Simulation summary

Cs3F6Rh (space group R-3)
functional: r2SCAN meta-GGA
formation energy per atom: -2.62 eV per atom

Co9FeN3Ni2 (space group P-3m1)
functional: r2SCAN meta-GGA
cell volume per atom: 10.2 Å^3/atom

K2NiF4-type Ca2GeO4
functional: TASK
directional harmonic mean hole mass ⟨1/mh*⟩⁻¹: 1.362 m₀

AgBr2Cs (space group P4/nmm)
functional: PET-OMAD-S (machine-learned potential)
cell volume per atom: 34.0 Å^3/atom
measured: AgBr2Cs (Cmcm): volume 33.86 Å³/atom (diffraction)

N2TeZr2 (space group P-3m1)
functional: DFT-LDA
theoretical bandgap energy: 0.00 eV

C4H6 (space group C2/m)
functional: OFR2
remark: doubtful: it includes the strain energy of another functional's geometry
formation energy per atom: 0.06 eV per atom

rock-salt BiLu
functional: PET-OMAD-S (machine-learned potential)
remark: without LO-TO splitting
highest-frequency Γ mode without LO–TO splitting: 99 cm^-1

AuC2CdHf4 (space group P-6m2)
functional: WC
theoretical bandgap energy: 0.00 eV